crystal & space group & system & functional & remark & result & expt. \\
\hline
BiSbTe₃ & #12 & neutral bismuth antisite on the antimony site (Bi_Sb), supercell size: 30 atoms, reference: pure elements & r2SCAN+D3(BJ) & doubtful: it includes the strain energy of another functional's geometry & formation energy -0.31 eV & - \\
tetragonal spinel LiZnNbO4 & P4322 & Ta substituting for Nb, 1 in 4 & HSE06@PBE & - & calculated widest band gap in the vicinity of the Fermi level 5.005 eV; calculated energy separation between the highest filled and lowest empty states 5.005 eV & - \\
SeS2 & C2 & - & PBE+D3(BJ) & - & average distance d_avg from S to the 2 nearest atoms 2.168 Å & - \\
Li3Cl2Br & P3m1 & Te substituting for Br (site 2 of 2), 1 in 8 & PBE & - & total magnetic moment per cell 1 Bohr magnetons; maximum atom-resolved spin moment 0.339 Bohr magnetons & - \\
BaSnS2 & P21/c & (010) surface, 18.1 Å film & HSE06@PBE & - & calculated minimum direct energy gap 2.610 eV & bulk BaSnS2 (monoclinic, P21/c): band gap 2.4 eV \\
HfSSe & #156 & atomically thin sheet, 2-layer slab & PBE+D3(BJ) & - & avg. NN distance rNN 2.586 Å; height difference Δz between the highest and lowest atoms 9.008 Å; average layer spacing d_avg 5.963 Å & - \\
WMoSe₄ & #51 & - & HSE06@PBE & - & calculated energy gap 1.20 eV & Mo0.5W0.5Se2 (monolayer, P63/mmc): optical gap 1.57 eV (monolayer, 300 K, photoluminescence) \\
MgCuAl₂ & #63 & (001) slab, 14.1 Å thick & r2SCAN & - & avg. NN distance rNN 2.526 Å; geometric slab thickness excluding atomic radii 13.27 Å; shortest interatomic distance d_min 2.467 Å & - \\
ZnCd₄Se₅ & #8 & - & HSE06@PBE & - & calculated energy gap 1.29 eV & - \\
Pd5Pt7Zn2Al2 & I-42m & - & PBEsol & - & formation energy per atom -0.50 eV per atom & - \\
Ti₂SiGe & #47 & aluminum-for-silicon substitution (Al_Si), 12.5% Al substitution & PBEsol & - & density of states within about 0.4 eV of the Fermi energy 0.668 states/eV per atom & - \\
TiMoN₂ & #194 & indium-for-molybdenum substitution (In_Mo), 1-in-8 replacement & PET-MAD-S 1.6 (machine-learned potential) & - & substitutional energy 3.61 eV & - \\
BiSb3Se4Te2 & Pm & sheet, 1 layer & PET-MAD-S 1.6+D3(BJ) (machine-learned potential) & - & formation energy per atom -0.18 eV per atom & - \\
Ba₂Ge & #62 & (010) slab, 8.2 Å thick & PBE & - & surface energy γ 0.44 J/m^2 & - \\
δ-AuSn & - & - & PET-OMAD-S (machine-learned potential) & - & volume per atom 22.5 Å^3/atom & volume 22.35 Å³/atom (diffraction) \\
HgCdSeTe & #25 & - & TPSS & - & calculated energy separation between the highest filled and lowest empty states 0.023 eV & - \\
WAlN₂ & #156 & - & vdW-DF-C09 & - & density of states within about 0.2 eV of the Fermi energy 0.686 states/eV per atom; average band velocity magnitude at EF 2.390 10⁵ m/s & - \\
GaAl₂AsSb₂ & #8 & neutral missing antimony atom (v_Sb), 30-atom simulation cell & PBE+D3 & doubtful: the moment doesn't fit the electron count, so bands are partly filled on this k-mesh & total magnetic moment per cell 0.718 Bohr magnetons; maximum atom-resolved spin moment 0.248 Bohr magnetons & - \\
AuInSn & C2/m & (110) surface, 10.7 Å film & PBE & - & surface energy γ 0.51 J/m^2 & - \\
NbVO₅ & #9 & nitrogen-for-oxygen substitution (N_O) (site 5 of 5), 5% N substitution & PBE & - & a-axis length 12.44 Å; lattice parameter b 4.861 Å; c lattice constant 5.633 Å; average nearest-neighbor distance at the 2-coordinate dopant site 1.971 Å; relative change in volume per atom 1.245 % & - \\
layered hexagonal AlN & - & (0001) slab, 6.3 Å thick & PBE & - & calculated energy gap 3.19 eV & bulk AlN (adamantine, P63mc): band gap 6.2 eV (300 K) \\
TiMoGeSi₃ & #5 & - & PET-OMat-S (machine-learned potential) & - & bulk modulus 164 GPa & - \\
SnPt2S3Se3 & - & neutral S vacancy (site 3 of 3) in a sheet, 27-atom cell & PBE & doubtful & EA 4.42 eV & - \\
Cd2ZnS2Se & Imm2 & - & MACE-MPA-0 (machine-learned potential) & - & volume per atom 25.3 Å^3/atom & - \\
PtCoAl & #107 & (100) slab, 6.9 Å thick & PBEsol & - & workfunction 4.78 eV & - \\
ZnInGaTe4 & I-4 & - & SevenNet-l3i5 (machine-learned potential) & - & GH 15.18 GPa; E_VRH 38.53 GPa; C11 42.14 GPa; C12 23.66 GPa; C13 20.34 GPa; C33 38.04 GPa & - \\
vacancy-ordered double perovskite Cs₂HfCl₆ & - & sulfur-for-chlorine substitution (S_Cl), 1-in-24 replacement & PBE & - & total magnetic moment per cell 1 Bohr magnetons; maximum atom-resolved spin moment 0.476 Bohr magnetons & - \\
SnGe4C & P3m1 & (11-20) surface, 3.9 Å film & PW91 & doubtful: it includes the strain energy of another functional's geometry & surface energy γ 0.29 J/m^2 & - \\
TaVC2 & Pmm2 & - & MACE-MPA-0 (machine-learned potential) & - & volume per atom 10.4 Å^3/atom & - \\
Sr₂HfZrO₆ & #14 & (001) slab, 5.9 Å thick & r2SCAN+rVV10 & doubtful: it includes the strain energy of another functional's geometry & surface energy γ 1.42 J/m^2 & - \\
AgCuIn₂S₄ & #82 & (100) slab, 11.2 Å thick & PBEsol & - & valence band maximum below the vacuum level 5.13 eV & - \\
Nb₂As₃P & #12 & (100) slab, 9.2 Å thick & PBE & - & avg. NN distance rNN 2.637 Å; geometric slab thickness excluding atomic radii 7.521 Å; shortest interatomic distance d_min 2.556 Å & - \\